Calculated properties

When cubic RbTcF₆ in Fm3̄m (+1% biaxial strain in the (110) plane) is calculated with r2SCAN meta-GGA, the atomic volume is 25.8 Å³/atom.
We ran r2SCAN meta-GGA on monoclinic Mg₄Cu₃AgAl₄ in P2/m and found that its atomic volume is 16.2 Å³/atom.
We ran DFT (PBEsol) on cubic CaHe₂HfF₆ in Fm3̄m and found that its atomic volume is 15.4 Å³/atom.
We ran WC on ZnV2O6 in Amm2 and found that its atomic volume is 14.8 Å³/atom. In the lab, ZnV2O6 (C2) shows a volume of 11.07 Å³/atom (diffraction).
We ran r2SCAN meta-GGA on orthorhombic Ga₂Al₂PBi₃ in Amm2 and found that its atomic volume is 28.9 Å³/atom.
When SrYAl4 in I-4m2 is calculated with r2SCAN+SOC, the atomic volume is 24.8 Å³/atom.
When monoclinic Zn₂Si₂Bi₃Sb in C2 is calculated with HSE06 hybrid DFT, the atomic volume is 29.9 Å³/atom.
We ran r2SCAN+D3(BJ)-ATM on orthorhombic TiPdIn in Cmcm and found that its atomic volume is 17.2 Å³/atom.
We ran DFT (PBEsol) on half-Heusler HfIrSb in F-43m and found that its atomic volume is 20.5 Å³/atom.
When orthorhombic Sb2Se3 in Pnma (-2% biaxial strain in the (100) plane) is calculated with HSE06+D3, the atomic volume is 27.2 Å³/atom. As measured, unstrained Sb2Se3 (Pnma) has a volume of 27.09 Å³/atom (diffraction).
We ran DFT (PBEsol) on trigonal NbGaN₂ in P3m1 and found that its atomic volume is 12.4 Å³/atom.
When rhombohedral ScNaSe₂ in R3m is calculated with DFT (PBEsol), the atomic volume is 25.0 Å³/atom.
When cubic TaRhPb in F4̄3m is calculated with DFT-LDA, the atomic volume is 19.5 Å³/atom.
When orthorhombic Ta₃Os₂RuFe₃Zn₃ in Imm2 is calculated with DFT (PBEsol), the atomic volume is 13.6 Å³/atom.
We ran vdW-DF-cx on 1T-NbSe₂ in P3̄m1 (+1.5% uniaxial strain along [1-100]) and found that its atomic volume is 21.9 Å³/atom. In the lab, unstrained NbSe2 (P-6m2) shows a volume of 22.24 Å³/atom (diffraction).
When monoclinic BiBr₃ in C2/m is calculated with DFT-LDA, the atomic volume is 31.1 Å³/atom. Experimentally, it has a volume of 36.37 Å³/atom (diffraction).
When GaAlAsSb in P3m1 is calculated with DFT (PBEsol), the atomic volume is 25.6 Å³/atom.
When orthorhombic WCoNiSi₃ in Pmm2 is calculated with DFT (PBEsol), the atomic volume is 13.5 Å³/atom.
When monoclinic Zr₂VCN in C2 is calculated with HSE12s, the atomic volume is 13.0 Å³/atom.
When hexagonal Pd₆Ge₂Si in P6̄2m is calculated with optPBE-vdW, the atomic volume is 15.3 Å³/atom.
We ran MACE-MPA-0 (machine-learned potential) on trigonal Ba₃Zr₂PbO₉ in P3̄m1 (-2.25% biaxial strain in the (0001) plane) and found that its atomic volume is 15.3 Å³/atom.
We ran HSE06 hybrid DFT on trigonal MgZnInSn in P3m1 and found that its atomic volume is 24.5 Å³/atom.
When Ta4GeSi7 in P4mm is calculated with DFT (PBEsol), the atomic volume is 14.6 Å³/atom.
We ran DFT (PBEsol) on monoclinic ordered Hf₀.₇₅Zr₁.₂₅S in Cm and found that its atomic volume is 19.3 Å³/atom.